Calculated properties

Q: What does r²SCAN+D4 give for malayaite (CaSnSiO5)?
A: The theoretical lowest direct bandgap is 4.38 eV.

Q: What does LDA give for Heusler Ni2MnSn in Fm-3m?
A: The V/N is 12.7 Å³/atom.
In experiments on Ni2MnSn (Fm-3m), the volume is 13.91 Å³/atom (diffraction).

Q: What does HSE06+D3 give for CsSc(SeO3)2 in Pnma?
A: The V/N is 16.7 Å³/atom.
Experimentally, CsSc(SeO3)2 (Pnma) has a volume of 17.12 Å³/atom (298 K, diffraction).

Task: estimate the r²SCAN result for antiferroelectric orthorhombic lead hafnate.
Answer: isotropic modulus of rigidity 80.9 GPa, isotropic Young's modulus 204 GPa, Poisson's ratio (polycrystalline average) 0.258, second-order elastic constant C11 211 GPa, second-order elastic constant C12 94.1 GPa and second-order elastic constant C13 65.7 GPa

Q: What does optB88-vdW give for C15 LaRu2?
A: The formation enthalpy is -0.15 eV atom⁻¹.

Task: estimate the vdW-DF-cx result for D024 TiPd3 in P63/mmc.
Answer: formation enthalpy -0.68 eV atom⁻¹
As measured, it has a formation enthalpy of -260 kJ/mol.

Q: What does rVV10 give for cubic calcium hexaboride in Pm-3m?
A: The B0 is 151 GPa.
In the lab, CaB6 (Pm-3m) shows a bulk modulus of 170 GPa (powder, synchrotron XRD in a diamond anvil cell at room temperature).

Q: What does GGA-PBEsol give for tetragonal potassium azide?
A: The ion-clamped dielectric constant is 2.60.
Experiment gives it an electronic permittivity of 2.3.

Task: estimate the GGA-PBE result for rock-salt barium selenide in Fm-3m.
Answer: static k value 14.3
In the lab, BaSe (Fm-3m) shows a static permittivity of 10.7.

Q: What does GGA-PBEsol give for cubic Mg3Al2Si3O12 in Ia-3d?
A: The V/N is 9.4 Å³/atom.
In the lab, it shows a volume of 9.40 Å³/atom (diffraction).

Q: What does r²SCAN+rVV10 give for orthorhombic calcium stannate?
A: The V/N is 12.3 Å³/atom.
When it is measured, the volume is 12.42 Å³/atom (diffraction).

Q: What does BLYP give for alpha-bismuth triborate in C2 (remark: it relaxed far from the starting structure)?
A: The V/N is 13.0 Å³/atom.
Experimentally, BiB3O6 (C2) has a volume of 11.13 Å³/atom (diffraction).

Task: estimate the BLYP result for bcc Fe in Im-3m.
Answer: V/N 11.9 Å³/atom
Experimentally, it has a volume of 11.84 Å³/atom (diffraction).

Task: estimate the r²SCAN result for cubic potassium telluride in Fm-3m.
Answer: V/N 45.6 Å³/atom
In experiments on it, the volume is 45.15 Å³/atom (diffraction).

Task: estimate the GGA-PBEsol result for huanzalaite (magnesium tungstate).
Answer: ion-clamped dielectric constant 4.42

Task: estimate the HSE result for monoclinic Pb3Bi(PO4)3 in Cc (on the r2SCAN structure).
Answer: theoretical band gap 5.05 eV

Task: estimate the rev-vdW-DF2 result for orthorhombic barium manganese fluoride in Cmc21.
Answer: formation enthalpy -3.23 eV atom⁻¹

Task: estimate the revTPSS result for rock-salt sodium hydride.
Answer: a 4.801 angstrom
Experimentally, it has a = 4.88 Å (rock salt, X-ray diffraction).

Q: What does B3LYP give for NaYTe4O10 in P42/nbc?
A: The theoretical band gap is 4.82 eV.

Q: What does CAM-B3LYP give for tetragonal bismuth oxybromide in P4/nmm (on the r2SCAN+rVV10 structure)?
A: The theoretical lowest direct bandgap is 6.01 eV.
As measured, it has a smallest direct gap of 3.0 eV (293 K, optical absorption).

Task: estimate the PBE0 result for rutile tin dioxide (remark: without LO-TO splitting).
Answer: maximum zone-center phonon frequency (no LO-TO splitting) 778 cm-1
In the lab, it shows a highest zone-centre phonon of 776 cm⁻¹ (rutile, single crystal, B2g, Raman).

Q: What does HSEsol give for cubic molybdenum antimonide in Im-3m?
A: The net magnetic moment μ is 0.00 μB/atom.

Q: What does vdW-DF2 give for RuSe2 in Pa-3?
A: The theoretical band gap is 0.38 eV.
Experimentally, it has an optical gap of 1.0 eV (300 K, direct).

Task: estimate the BEEF-vdW result for paraelectric SbSI in Pnma.
Answer: a 9.138 angstrom, lattice parameter b 4.164 angstrom and c 10.931 angstrom
When SbSI (Pnma) is measured, a = 8.49, b = 4.16, c = 10.1 Å (diffraction, on the paper's own axes).